Simulation summary

PBEsol gives NiVO4 (space group Imma) (+2.4% biaxial strain in the (001) plane, other dimensions held) a density of states within about 0.4 eV of the Fermi energy of 0.535 states/eV per atom, a spin polarisation in the vicinity of the Fermi level of 10.75 % and a max. atomic spin moment ms of 0.203 Bohr magnetons.
r²SCAN predicts that ScAl6GaAs8 (space group No. 156) has an average volume per atom of 24 Å³/atom.
r²SCAN+rVV10 predicts that Cr3RuAl4 (space group No. 123) has an average volume per atom of 14 Å³/atom.
PBEsol predicts that ZrNb2CrC4 (space group No. 160) has an average volume per atom of 11 Å³/atom.
OFR2 gives Pt2PdSe6 (space group No. 163) a density of states within about 0.4 eV of the Fermi energy of 0.325 states/eV per atom.
PBEsol predicts that Be2SnPbP4 (space group No. 82) has an average volume per atom of 20 Å³/atom.
PBEsol predicts that Al2Te3 (space group No. 109) has a theoretical bandgap energy of 1.6 eV. Experimentally, Al2Te3 (phase not stated) has a band gap of 2.5 eV.
HSE12 predicts that CrIBr2 (space group No. 5) (ferromagnetic (100) planes stacked antiferromagnetically) has a theoretical bandgap energy of 2.6 eV.
OFR2 gives ZrCo2Zn (space group No. 225) an enthalpy of formation of -0.3 eV/atom.
LDA gives moganite (SiO2) (under +1.5% shear between [010] and [001]) a theoretical bandgap energy of 5.8 eV. Measurements on unstrained SiO2 (hexagonal, P3121) find a band gap of 8.9 eV (direct).
HSE06 predicts that Pd2CoIn (space group No. 123) has an enthalpy of formation of -0.6 eV/atom.
PET-MAD-S 1.6 (machine-learned potential) gives CuAl2SbSe2 (space group No. 119) an average volume per atom of 24 Å³/atom.
r²SCAN gives Ti2Si5C7 (space group R3m) (-2.25% biaxial strain in the (0001) plane, other dimensions held) a theoretical min. direct gap of 1.292 eV.
r²SCAN predicts that FeCoPd4Cu10 (space group C2/m) has a net magnetization of 0.3 μB per atom.
PBEsol predicts that Ta4CrW3N4 (space group No. 107) ((001) biaxial strain, ε = -1.5%) (remark: doubtful) has a strain-induced change in total energy of 12.57 meV/atom.
HSE06 gives stannite Cu2HgGeS4 ((100) biaxial strain, ε = -2%) an average volume per atom of 20 Å³/atom. In experiments on unstrained Cu2HgGeS4 (I-42m), the volume is 19.84 Å³/atom (diffraction).
HSE06 predicts that RbInHf2O6 (space group No. 123) has a theoretical bandgap energy of 3.0 eV.
HSE06 gives a freestanding sheet of CrOCl (+1% in-plane uniaxial strain perpendicular to the shortest lattice vector) an IP of 7.7 eV.
vdW-DF2 predicts that PdCo2PtGe2 (space group No. 38) (remark: doubtful: it includes the strain energy of another functional's geometry) has an enthalpy of formation of 0.2 eV/atom.
rev-vdW-DF2 predicts that Pu4As3P (space group Pm-3m) has a density of states within about 0.2 eV of the Fermi energy of 3.367 states/eV per atom, a spin polarisation in the vicinity of the Fermi level of 96.99 % and a max. atomic spin moment ms of 4.925 Bohr magnetons.
MACE-MPA-0 (machine-learned potential) gives BaSr2Ti3O9 (space group No. 123) ((100) biaxial strain, ε = +2%) a strain-induced change in total energy of 9.709 meV/atom and an average of the two in-plane principal stresses (tension taken as positive) of 5.954 GPa.
HSE06+D3 gives Bi2Te3 (space group No. 5) a theoretical min. direct gap of 0.819 eV and a harmonic average of the effective mass of holes over crystal directions of 0.381 m0. Measurements on Bi2Te3 (R-3m) find a smallest direct gap of 0.18 eV and a hole mass of 0.2 m_e (300 K).
PBEsol gives Sc3Pd2Zn3Ga (space group P-6) an enthalpy of formation of -0.6 eV/atom.
SevenNet-l3i5 (machine-learned potential) gives La2FeTe (space group No. 166) a C11 of 32.97 GPa, a C12 of 50.87 GPa, a C13 of 24.66 GPa, a C33 of 71.68 GPa and a C44 of -8.51 GPa.